[mBEEF] RuCu2O5 in I4mm, #107: calculated band gap E_g = 0.00 eV
[PET-OMat-S+D3(BJ) (machine-learned potential)] GaAlBAs2P in P21, #4: ΔE vs. C2 order = -0.887 meV per atom
[r2SCAN meta-GGA] Cd5Cu in Cmmm, #65: energy difference ΔE with respect to the P4/mmm phase = 27.48 meV per atom
[PET-OMat-S (machine-learned potential)] Au4CuBi4 in I-42m, at 6 GPa: average volume per atom = 23.1 Å³/atom
[r2SCAN+rVV10] HfZr2VTe8 in C2/m, #12: density = 6.687 g/cm3, avg. NN distance r_NN = 2.847 Å, lattice parameter along the a axis = 27.51 Å, b-axis lattice constant = 3.913 Å, unit cell dimension c = 6.823 Å, β (conventional cell) = 104.3 deg
[HSE06 hybrid DFT] CdGeP2 chalcopyrite, I-42d atomic arrangement: calculated band gap E_g = 1.79 eV [measured: CdGeP2 (I-42d): band gap = 1.8 eV]
[PET-OMat-S (machine-learned potential)] Sc9In2GaN3 in P-3m1, #164: enthalpy of formation = -1.16 eV atom⁻¹
[MACE-MPA-0 (machine-learned potential)] TaNO in C2/m, #12, biaxial ε_∥ = -0.8%, (100) plane: average volume per atom = 13.8 Å³/atom [measured: unstrained TaNO (C2/m): volume = 13.51 Å³/atom (diffraction)]